Computed values

compound	space group	case	theory	remark	result	experimental value
PtGa4	Ccce	(110) surface, 5.0 Å film	DFT (r2SCAN)	-	work function 4.5 eV	-
fluorite-type CoSi2	Fm-3m	(110) surface, 9.4 Å film	DFT (PBE)	doubtful: it includes the strain energy of another functional's geometry	surface energy 1.7 J/m²	-
antifluorite sodium monoxide	-	-	MACE-MPA-0 (machine-learned potential)	-	volume 15 Å³ per atom	volume 14.25 Å³/atom (diffraction)
ordered Ga0.25Al0.75P0.5As0.5	#6	Si(Ga) defect, 1 of 4 replaced	DFT (r2SCAN)	-	lattice constant a 6.803 Å; lattice constant b 3.928 Å; lattice constant c 6.804 Å; mean distance from the doped site to its 4 nearest neighbours 2.342 Å; change in volume per atom -0.583 %	-
AuTeI	P21/c	(001) surface, 14.3 Å film	HSE06@PBE	-	ionization potential 6.4 eV	-
FeNi	-	(101) slab, roughly 10 Å in thickness, corresponding to a {111} face of the cubic parent	DFT (PBEsol)	-	lattice constant a 2.466 Å; lattice constant b 4.309 Å; mean distance to the nearest neighbour 2.446 Å; height between the outermost atoms 8.059 Å	-
α-cristobalite silicon(IV) oxide	#92	(100) surface, 5.1 Å thick film	hybrid DFT (HSE06)	-	ionization potential 9.9 eV	SiO2 (amorphous): ionisation energy 9.4 eV
Ag3Ge2NaS6	#1	-	DFT (PBE)	-	hole mass (harmonic mean over directions) 1.515 m_e	-
Ag9AuIn2	#123	Au(i) (q = 0) defect, supercell size: 24 atoms	DFT (PBEsol)	-	density of states within about 0.4 eV of the Fermi level 0.272 states/eV per atom	-
cubic Laves phase Al2Ca	-	Cd(Al) defect, 1 of 32 replaced	AM05	-	density of states within about 0.4 eV of the Fermi level 0.512 states/eV per atom	-
Ba2SrCdGe4Si	Cm	neutral Sr-on-Ba antisite (13-fold site), 27-atom cell	DFT (PBEsol)	-	mean outward shift of the defect site's first shell of neighbours -0.017 Å; largest shift of a host atom 0.072 Å	-
tetragonal perovskite barium metatitanate	-	v(O) (q = 0) defect (2-fold site), supercell size: 40 atoms	DFT (PBE)	-	mean outward shift of the defect site's first shell of neighbours 0.176 Å; largest shift of a host atom 0.185 Å	-
ClF3Li4	#221	-	DFT (PBEsol)	doubtful: the cell and its end members may not have kept one structure	energy of mixing from LiF and LiCl in the Fm-3m structure 162.8 meV/atom	-
CN2Nb2W	#156	v(C) (q = 0) defect, supercell size: 24 atoms	DFT (PBEsol)	-	density of states within about 0.4 eV of the Fermi level 0.358 states/eV per atom	-
L11 CuPt	-	(11-20) surface, 8.2 Å thick film	DFT (PBE)	-	work function 4.9 eV	-
hexagonal La2O3	P-3m1	(10-11) surface, 8.9 Å film	DFT (PBEsol)	-	calculated band gap 1.3 eV	bulk La2O3 (P-3m1): band gap 6.0 eV (indirect, approximate)
LaRu2P2	I4/mmm	-	DFT (LDA)	-	density of states within about 0.2 eV of the Fermi level 0.503 states/eV per atom	-
delta-AuSn	#194	(11-20) surface, 8.6 Å thick film	DFT (PBE)	-	work function 4.2 eV	-
2H-CuGaO2	P63/mmc	neutral Ga-on-Cu antisite, 32-atom cell, from the pure elements	PET-OMat-S (machine-learned potential)	-	formation energy 0.3 eV	-
PdNb2S3Se3	Cm	sheet, 1 layer	DFT (PBE)	doubtful	work function 5.3 eV	-
beta-Si3N4	P63/m	O substituting for N (site 2 of 2), 1 in 16	DFT (PBEsol)	doubtful	net spin moment of the cell 0.098 μB; largest spin moment on one atom 0.009 μB	-
CoFe	#67	(010) surface, 4.0 Å thick film	revPBE	-	work function 4.5 eV	-
Al5Ni	#65	-	DFT (PBE)	-	density of states within about 0.2 eV of the Fermi level 0.447 states/eV per atom	-
ordered Zn0.5Cd0.5Sc2O4	#160	-	DFT (PBEsol)	doubtful: the cell and its end members may not have kept one structure	energy of mixing from CdSc2O4 and ZnSc2O4 in the R3m structure 31.47 meV/atom	-
L12 Ni3Fe	Pm-3m	(111) surface, 4.0 Å film	DFT (PBEsol)	-	calculated band gap 0.0 eV	-
Mo2N3Zr	#182	(10-10) surface, 4.3 Å thick film	DFT (LDA)	-	surface energy 2.7 J/m²	-
AlGa2P3	#156	(11-20) surface, 3.9 Å thick film	DFT (LDA)	doubtful: it includes the strain energy of another functional's geometry	surface energy 0.9 J/m²	-
Bi4Sb2Te9	-	Bi(Sb) (q = 0) defect in a sheet, supercell size: 30 atoms	HSE06@PBE	-	calculated widest gap near the Fermi level 1.284 eV; calculated gap between filled and empty levels 1.284 eV	-
Zn2SeS	Pmn21	-	Stillinger-Weber (force field)	-	volume 21 Å³ per atom	-
monoclinic sodium azide	-	(100) surface, 8.9 Å thick film	optB86b-vdW	-	electron affinity 1.6 eV	-
VSe2 (vanadium(IV) selenide)	#164	-	PBE+D3(BJ)	-	density of states within about 0.2 eV of the Fermi level 0.649 states/eV per atom; mean Fermi velocity 3.303 10⁵ m/s; spin polarisation near the Fermi level -0.88 %; largest spin moment on one atom 0.474 μB	-
1T-hafnium(IV) sulfide	-	free-standing 2D crystal, 2 monolayers	PBE0@PBE	-	electron affinity 4.5 eV	-